Compound	Space group	Case	Theory	Calculated bandgap [eV]	experimental value
Mg2AgAlSe4	I-42m	+2.4% biaxial strain in the (001) plane	HISS	3.21	-
barium bromoiodide (BaIBr)	F-43m	-	DD-RSH-CAM+SOC	6.34	BaIBr (Pnma): band gap = 5.58 eV (measured exciton peak)